La4Ag6O4Se5 (space group I4/mmm) by PBE → calculated electronic band gap 0.34 eV
potassium bifluoride (KHF2) (space group Cmc21) by HSE06 → calculated electronic band gap 9.14 eV
RhMn (space group Pbcm) by PBE → calculated electronic band gap 0.00 eV
Hf2SrRaO6 (space group P4/mmm) by HSE06 → calculated electronic band gap 5.18 eV
BiCaTlF6 (space group P-6) by HSE06 → calculated electronic band gap 4.12 eV
TlCd2GaTe4 (space group I-42m) by r2SCAN → calculated electronic band gap 0.23 eV
SnLiN (space group P63mc) by optB86b-vdW → calculated electronic band gap 0.89 eV
lithium molybdate (Li2MoO4) (space group C2/c) by HSE06 → calculated electronic band gap 5.87 eV
LiMn2Ge (space group F-43m) by r2SCAN → calculated electronic band gap 0.00 eV
lithium orthoplumbate (Li4PbO4) (space group Cmcm) by PBEsol → calculated electronic band gap 1.51 eV
rhombohedral yttrium oxyfluoride by HSE06+D3 → calculated electronic band gap 6.69 eV; vs measured: band gap 7.2 eV (powder)
cadmium thiogermanate (Cd4GeS6) (space group Cc) by r2SCANh → calculated electronic band gap 2.48 eV; vs measured: band gap 2.49 eV (single crystal, direct, photocurrent quantum yield spectra)